crystal; space group; system; method; remark; volume [Å³ per atom]; lab value
Pb2Sn2SSeTe2; R3m; -; GGA-PBEsol; -; 29.0; -
HfTiW2Si4; Pmmm; -; MACE-MPA-0 (machine-learned potential); -; 15.0; -
carbon ditelluride (CTe2); Pbcn; (001) in-plane biaxial strain of +1.2%; r2SCAN+D3(BJ); -; 35.5; -
Hg5SeTe4; I-4m2; -; vdW-DF2; -; 37.1; -
Al4CaBaO8; Pm; (100) in-plane biaxial strain of -2.25%; PET-OMat-S (machine-learned potential); -; 11.3; -
AgScS2O8; C2/m; -; GGA-PBEsol; -; 14.2; -
Co2NiIr2Al5; P-1; -; GGA-PBEsol; -; 12.3; -
Fe3Au5CoNi; Pm; -; GGA-PBEsol; -; 14.2; -
SnGa3Zn4Sr2; P-4m2; under 6 GPa; PET-MAD-S 1.6 (machine-learned potential); -; 19.2; -
Ni3N; P6322; -0.5% uniaxial strain along [1-100]; GGA-PBEsol; -; 9.5; -
titanium disulphide (TiS2); P63/mmc; -; r2SCAN+D3(BJ); -; 19.2; TiS2 (C2/m): volume 39.12 Å³/atom (diffraction)
C6H12; P21/c; under 1 GPa; HSE06+D3; -; 7.0; C6H12 (P21/c) at ambient pressure: volume 8.02 Å³/atom (110 K, diffraction)
Ga4LaCa; F-43m; -; HSE06; -; 21.4; -
LiScO2; P63/mmc; -; SCAN; -; 12.5; -
Pd6SbTe2; I4mm; at 5 GPa; PET-OMat-S (machine-learned potential); -; 18.6; -
GaHgCl4; P-1; uniaxial strain ∥ [100]: -2.4%; HSE06+D3; -; 28.9; -
silver(I) dicyanamide (AgC2N3); Pnma; (001) in-plane biaxial strain of +1.5%; r²SCAN; -; 14.7; unstrained AgC2N3 (Pnma): volume 14.53 Å³/atom (diffraction)
arsenic monoselenide (AsSe); P21/c; uniaxial strain ∥ [010]: -2%; rev-vdW-DF2; -; 25.8; unstrained AsSe (P21/c): volume 26.68 Å³/atom (diffraction)
Y4BSeS2; Cmmm; -; GGA-PBEsol; -; 20.7; -
AgIn3Sb3; I4mm; at 3 GPa; GGA-PBEsol; -; 23.4; -
ZrSiS4; I41/amd; under 2 GPa; r²SCAN; -; 20.8; -
GaMg2BaO4F; I4/mcm; -; GGA-PBEsol; -; 11.7; -
C8H6N2O2S4; P-1; under 0.5 GPa; rVV10; doubtful: the cell isn't fully relaxed; 11.8; C8H6N2O2S4 (P-1) at ambient pressure: volume 12.81 Å³/atom (298 K, diffraction)
PbHg2SSe2; P3m1; -; PET-OMat-S (machine-learned potential); -; 25.3; -